Simulation summary

Compound, Symmetry, Case, Method, Remark, Volume [Å³/atom], lab value
tetragonal SmRuSi, P4/nmm, (001) in-plane biaxial strain of +2.4%, PBEsol, -, 20, unstrained SmRuSi (P4/nmm): volume = 19.50 Å³/atom (diffraction)
rhombohedral PtCuOSe, R3m, (10-10) in-plane biaxial strain of -1.5%, PBEsol, -, 14, -
orthorhombic NbW3Si8, Cmmm, uniaxial [010] strain of +2%, MACE-MPA-0 (machine-learned potential), -, 14, -
VW3, Cmmm, +1% biaxial strain in the (001) plane, PET-MAD-S 1.6 (machine-learned potential), -, 16, -
tetragonal CsAuCl3 perovskite, -, -, MACE-MPA-0+D3(BJ) (machine-learned potential), -, 30, volume = 30.49 Å³/atom (diffraction)
orthorhombic Cd2ZnS2Se, Imm2, -, vdW-DF-cx, -, 25, -
cubic LiInAuSn, F-43m, -, LDA, -, 19, -
cubic Cs3CoF6, Fm-3m, -, SevenNet-0 (machine-learned potential), not the ground state, 21, -
orthorhombic TaTiRu2Co2, Imm2, (010) in-plane biaxial strain of -1.5%, SevenNet-l3i5 (machine-learned potential), -, 14, -
monoclinic SbOBr3, C2/m, -, r²SCAN+D3(BJ), -, 25, -
InAl3P4, R3m, -, PBE, -, 22, -
zincblende zinc(II) sulfide, -, -, PBE, -, 20, volume = 19.84 Å³/atom (diffraction)
orthorhombic YNbCoNi, Amm2, 6 GPa, r²SCAN, -, 16, -
trigonal AuCu2, P-3m1, uniaxial [0001] strain of -3%, revPBE, -, 15, -
rock-salt InN, Fm-3m, -0.75% biaxial strain in the (001) plane, GFN1-xTB (tight binding), -, 14, unstrained InN (P63mc): volume = 15.39 Å³/atom (diffraction)
delafossite CuTaN2, R-3m, -, PBE, -, 13, "volume = 12.38 Å³/atom (293 K, diffraction)"
cubic TiNbCu4, F-43m, (001) in-plane biaxial strain of +1%, SevenNet-0 (machine-learned potential), -, 13, -
Cu3In2GaSe6, P-4m2, -, revPBE+D3(BJ), -, 23, -
hexagonal gold monoiodide (AuI), P63mc, -, PBE, -, 35, AuI (P42/ncm): volume = 32.48 Å³/atom (diffraction)
CuAu-ordered GaAlN2, -, -, PET-OMAD-S (machine-learned potential), -, 11, -
tetragonal Mn2Fe2CoNi3, P4mm, 20 GPa, SevenNet-0 (machine-learned potential), -, 10, -
InGaPAs, P3m1, -, PBE, -, 25, -
cubic Sm4NiGa6Al6, Im-3m, -, PBE, -, 19, -
rhombohedral AlIn2GaS6, R3, -, MACE-MPA-0 (machine-learned potential), -, 20, -